| compound | symmetry | system | measured | method | remark | result |
|---|---|---|---|---|---|---|
| Hf4C3N | Cmmm | +3% uniaxial strain along [100], other dimensions held | - | GGA-PBEsol | - | mean distance to the closest neighbouring atom 2.288 Å; d$_{min}$(Hf–first shell) 2.286 Å; maximum distance from Hf to its first-shell neighbors 2.340 Å |
| Li4MoO4 | I4/m | - | - | MACE-MPA-0 (machine-learned potential) | - | bulk modulus K 84 GPa |
| GeSb$_2$Se$_2$Te$_2$ | - | two-dimensional crystal | - | GGA-PBEsol | - | computed minimum direct band gap 0.592 eV |
| Y$_3$Fe$_6$Al$_2$ | #229 | - | - | GGA-PBE | - | magnetic moment 0.93 μ_B/atom |
| tetragonal PbTiO3 | P4mm | -0.75% uniaxial strain along [001] | unstrained PbTiO3 (P4mm): volume 12.62 Å³/atom (298 K, diffraction) | SevenNet-0 (machine-learned potential) | - | V/N 14.2 A^3/atom |
| RuNi | #123 | under +1.5% shear between [001] and [100] | - | DFT-LDA | without LO-TO splitting | maximum zone-center phonon frequency (no LO-TO splitting) 252 cm^-1 |
| In$_2$PAs | #115 | biaxially strained by -1% in the (001) plane | - | DFT-LDA | - | V/N 25.7 A^3/atom |
| SnSiO$_4$ | #65 | biaxially strained by -0.8% in the (100) plane | - | r²SCAN+D3(BJ) | - | ⟨ε$_∞$⟩ 3.829 |
| GeSiO$_4$ | #65 | +0.8% strain applied along the [100] axis | - | rigid-ion Morse (force field) | - | E(ε) − E(0) 0.597 meV/atom; stress along the uniaxial loading direction (positive for tension) 2.654 GPa |
| BiAsN$_2$F$_2$ | #15 | under +4.5% shear between [001] and [010] | - | PBE+D3 | doubtful: the k-points may have missed a band edge, or a crossing of bands | directional harmonic mean hole mass ⟨1/m$_h$*⟩⁻¹ 0.738 m0 |
| MgLa6Ga | P4/mmm | - | - | r2SCAN meta-GGA | - | enthalpy of formation -0.17 eV atom⁻¹ |
| zinc-blende GaN | - | - | Knoop hardness 1830 kgf/mm² (zincblende); GaN (P63mc): Poisson's ratio 0.183 (298 K), transverse speed of sound 4.44 km/s (from the single-crystal elastic constants); GaN (wurtzite, P63mc): longitudinal speed of sound 8 km/s, Debye temperature 600 K | r2SCAN meta-GGA | - | polycrystalline Poisson's ratio ν (Hill average) 0.265; Vickers hardness predicted by an empirical model 16.29 GPa; longitudinal sound velocity v$_l$ (polycrystalline) 7.446 km/s; polycrystalline transverse sound velocity 4.213 km/s; Debye temperature (elastic) 619.1 K |
| Sr$_2$MoWO$_8$ | #82 | - | - | GGA-PBE | doubtful | CBM effective mass 3.56 m0 |
| BaNi$_2$Mn$_2$O$_8$ | #148 | - | - | PBE+U | - | enthalpy of formation -1.72 eV atom⁻¹ |
| BaPdO$_2$ | #123 | - | - | GGA-PBE | doubtful | density of states within about 0.4 eV of the Fermi energy 0.521 states/eV per atom |
| GdScO3 | P3m1 | - | - | rSCAN | - | CBM effective mass 1.05 m0 |
| B2 CoSi | - | - | CoSi (cubic, P213): density 6.65 g/cm³ | GGA-PBEsol | - | crystal density 6.935 g/cc; mean distance to the closest neighbouring atom 2.383 Å; unit cell dimension a 2.752 Å; shortest interatomic distance involving Co 2.383 Å |
| Nb$_2$W$_2$SSe$_7$ | #6 | biaxially strained by -2% in the (001) plane | - | GFN1-xTB (tight binding) | - | V/N 17.3 A^3/atom |
| SnGe2O6 | C2/c | - | - | GGA-PBE | - | computed band gap E$_g$ 2.14 eV |
| HgPbO3 | R32 | +2% biaxial strain in the (0001) plane | - | r2SCAN meta-GGA | - | V/N 14.9 A^3/atom |
| YInN$_2$ | #11 | biaxially strained by -1.5% in the (010) plane | - | SevenNet-0+D3(BJ) (machine-learned potential) | - | E(ε) − E(0) 5.593 meV/atom; average in-plane stress (tensile positive) -4.512 GPa |
| NiO | - | two-dimensional crystal | - | GGA-PBE | without LO-TO splitting | maximum zone-center phonon frequency (no LO-TO splitting) 558 cm^-1 |
| ilmenite-type LiTaO$_3$ | - | - | LiTaO3 (3m, R3c): density 7.45 g/cm³ (single crystal) | GGA-PBEsol | - | unit cell dimension a 5.209 Å; lattice constant c 14.21 Å; crystal density 7.037 g/cc; mean distance to the closest neighbouring atom 1.960 Å |
| 4H-SnSe$_2$ | #186 | - | SnSe2 (trigonal, P-3m1): density 6.01 g/cm³ | PBE+D3(BJ) | - | crystal density 5.993 g/cc; mean distance to the closest neighbouring atom 2.732 Å; unit cell dimension a 3.838 Å; lattice constant c 12.02 Å; mean bond length between the Se site and its 3 nearest neighbours 2.732 Å |
| GeSiCSn | Cm | at 20 GPa | - | DFT-LDA | - | V/N 14.4 A^3/atom |
| Mg$_2$SSe | #166 | - | - | WC | - | V/N 18.8 A^3/atom |
| InAlN$_2$ | #156 | - | - | GGA-PBE | - | elastic stiffness c33 317.6 GPa; elastic stiffness c44 62.36 GPa; polycrystalline Poisson's ratio ν (Hill average) 0.286; Vickers hardness predicted by an empirical model 11.39 GPa; longitudinal sound velocity v$_l$ (polycrystalline) 6.876 km/s; polycrystalline transverse sound velocity 3.766 km/s |
| Zn$_4$SSe$_2$Te | #25 | +1% strain applied along the [100] axis | - | GGA-PBEsol | - | V/N 22.9 A^3/atom |
| SnSi$_5$ | #44 | P = 1 GPa | - | GFN1-xTB (tight binding) | - | lowest optical phonon frequency at Γ (imaginary shown as negative) 70.73 cm^-1 |
| Al$_5$As$_4$Sb | #119 | - | - | revPBE | - | computed band gap E$_g$ 1.19 eV |
| Ga2TeSe | Fmmm | - | - | GGA-PBE | - | unit cell dimension a 6.567 Å; cell parameter along the b axis 11.33 Å; lattice constant c 11.43 Å; crystal density 5.406 g/cc; mean distance to the closest neighbouring atom 2.724 Å |
| Ir$_2$Pt$_2$GeSi$_3$ | #6 | - | - | PET-OMat-S (machine-learned potential) | - | V/N 15.3 A^3/atom |